Calculated properties

Pb₂SSe, nanosheet, isotropic in-plane strain of -1.6% by r2SCAN -> theoretical band gap 1.7 eV
Ga₃AlBN₅ (R3m, no. 160) by PBEsol -> hole mass (harmonic mean over directions) 0.565 m_e
wolframite-type MgWO₄, uniaxial [100] strain of -0.75% by PBEsol -> lattice constant a 4.654 Å, lattice constant b 5.698 Å, lattice constant c 4.941 Å, density 6.898 g/cm³, mean distance to the nearest neighbour 1.881 Å, shortest distance from W to its first shell of neighbours 1.804 Å [observed: MgWO4 (wolframite, P2/c): a = 4.689, b = 5.675, c = 4.928 Å (powder x-ray diffraction, on the paper's own axes); unstrained MgWO4 (P2/c): density 6.89 g/cm³]
Mg₂CdZnTe₄ (I4̄2m, no. 121) by PBEsol+D3 -> hole mass (harmonic mean over directions) 0.303 m_e, energy relative to the P-4m2 order -3.204 meV/atom
Ti7InN2 (Fm-3m) by PBEsol -> formation energy -0.9 eV/atom
KLiNb2O6 (Amm2) by SevenNet-l3i5 (machine-learned potential) -> volume 13 Å³/atom
YLuH₂O₂S₂ (Pm, no. 6), ε_biax = +1.2% in the (001) plane by r2SCAN -> lattice constant a 5.472 Å, lattice constant b 3.924 Å, lattice constant c 6.242 Å, density 4.918 g/cm³, mean distance to the nearest neighbour 1.742 Å, shortest distance from O to its first shell of neighbours 0.973 Å
Cd3HgZn4Se8 (R3m), at 4.5 GPa by r2SCAN -> electron effective mass 0.10 m_e
Pt₃Ir₂Co₅ (P3m1, no. 156), ε_biax = +0.75% in the (0001) plane by r2SCAN -> strain normal to the (0001) plane -0.669 %
TiPt₆Sn (P4/mmm, no. 123) by PET-OMat-S (machine-learned potential) -> lowest optical phonon at the zone centre (negative if imaginary) 64.73 cm⁻¹
HfZr₇Si₈ (Cm, no. 8) by r2SCAN -> formation energy -1.0 eV/atom
C₁₈H₈N₄O₂ (C2/m, no. 12), at 6 gigapascals by rVV10 (remark: doubtful) -> electron effective mass 1.43 m_e
RaSb₂O₆ (P3̄1m, no. 162) by TASK -> electron effective mass 0.50 m_e
Li₁₄MnCuO₉ (P3, no. 143), ε_biax = +3% in the (0001) plane by r2SCAN+rVV10 (remark: doubtful: the cells may be in different spin or electronic states, so their differences needn't come from the stated change) -> density of states within about 0.4 eV of the Fermi level 0.197 states/eV per atom, spin polarisation near the Fermi level 17.95 %, largest spin moment on one atom 3.771 μB
Al₄PAsSb₂ (Cm, no. 8), uniaxial [001] strain of +3% by r2SCAN -> electron effective mass 0.33 m_e
Hf₃Nb₂C₄ (C2/m, no. 12) by PET-MAD-S 1.6 (machine-learned potential) -> lowest optical phonon at the zone centre (negative if imaginary) 123.8 cm⁻¹
InBi₃Se₂Te₄ (Imm2, no. 44) by r2SCAN -> density 7.460 g/cm³, mean distance to the nearest neighbour 3.033 Å, lattice constant a 4.350 Å, lattice constant b 6.281 Å, lattice constant c 22.98 Å, mean distance from the Bi site to its 6 nearest neighbours 3.145 Å
SmMn₂Ge₂ (I4/mmm, no. 139) by r2SCAN -> magnetic moment 2.7 μB/atom [observed: saturation moment per atom 0.82 μB (ThCr2Si2-type body-centred tetragonal, single crystal, SQUID magnetometry)]
face-centered cubic Ni, uniaxial [111] strain of -0.75% by PBEsol -> volume 10 Å³/atom [observed: unstrained Ni (Fm-3m): volume 10.94 Å³/atom (diffraction)]
CuAu₂Sn₄ (R3̄m, no. 166) by LDA -> density of states within about 0.2 eV of the Fermi level 0.405 states/eV per atom
Ta₅Sb (P2/m, no. 10) by HISS+SOC -> density of states within about 0.2 eV of the Fermi level 0.530 states/eV per atom
Co₄Pd₃ (I4/mmm, no. 139) by PBEsol+DMFT -> largest lasting moment of a d shell in the paramagnet 1.310 μB, largest instantaneous moment of a d shell 1.790 μB, mass enhancement of the quasiparticles 3.335
LiYbCd (P6̄m2, no. 187) by MACE-MPA-0 (machine-learned potential) -> lowest optical phonon at the zone centre (negative if imaginary) 43.72 cm⁻¹
V₄CdO₁₀ (Amm2, no. 38), uniaxial [001] strain of -0.75% by PBEsol+DMFT -> largest lasting moment of a d shell in the paramagnet 1.019 μB, largest instantaneous moment of a d shell 1.622 μB
wurtzite-stannite Cu₂CdGeS₄ by PBEsol -> theoretical band gap 0.5 eV [observed: band gap 2.05 eV (orthorhombic wurtzite-like, quoted from earlier experiment)]
CsGaTe2 (Ama2), +2.25% shear strain between [100] and [001] by PBEsol -> hole mass (harmonic mean over directions) 0.574 m_e, energy relative to the unstrained cell -0.023 meV/atom, shear stress -0.005 GPa
TaWMo₄CuIr (Pmm2, no. 25), ε_biax = +2% in the (010) plane by PBEsol (remark: doubtful: the average over energy may be far from the value at the Fermi level itself, and can even change the other way) -> density of states within about 0.2 eV of the Fermi level 1.154 states/eV per atom
Sc₂CoIn₈ (P4/mmm, no. 123) by r2SCAN+rVV10 -> formation energy -0.3 eV/atom
Hf3Ta3GeSi2 (P-62m) by LDA -> volume 17 Å³/atom
MgVN2 (R-3m), spins alternating (0001) planes by PBEsol -> density of states within about 0.4 eV of the Fermi level 0.466 states/eV per atom, largest spin moment on one atom 0.241 μB, energy relative to the ferromagnetic start -0.06 meV per V atom
PbZnTe2 (R3m), +2% biaxial strain in the (0001) plane by optB88-vdW -> hole mass (harmonic mean over directions) 0.419 m_e
S (C2/m, no. 12) by r2SCAN+D3(BJ) (remark: doubtful) -> mean distance to the nearest neighbour 2.034 Å, lattice constant c 3.863 Å, mean distance from the S site to its first shell of neighbours 2.034 Å